orthorhombic antiperovskite Sr3SiO, Sn_Si, on 1 of 8 sublattice sites; r2SCAN; computed largest E_g near the Fermi energy 0.500 eV; computed E_gap (HOMO-LUMO) 0.500 eV [experimental value: Sr3SiO (Pnma): optical gap = 0.84 eV (from a Tauc plot for a direct gap, at room temperature, by diffuse reflectance, on a pressed powder)]
Ta3W4Mo2 (P-3m1), (0001) surface, 16.5 Å film; vdW-DF-C09; γ_surf 3.93 J/m2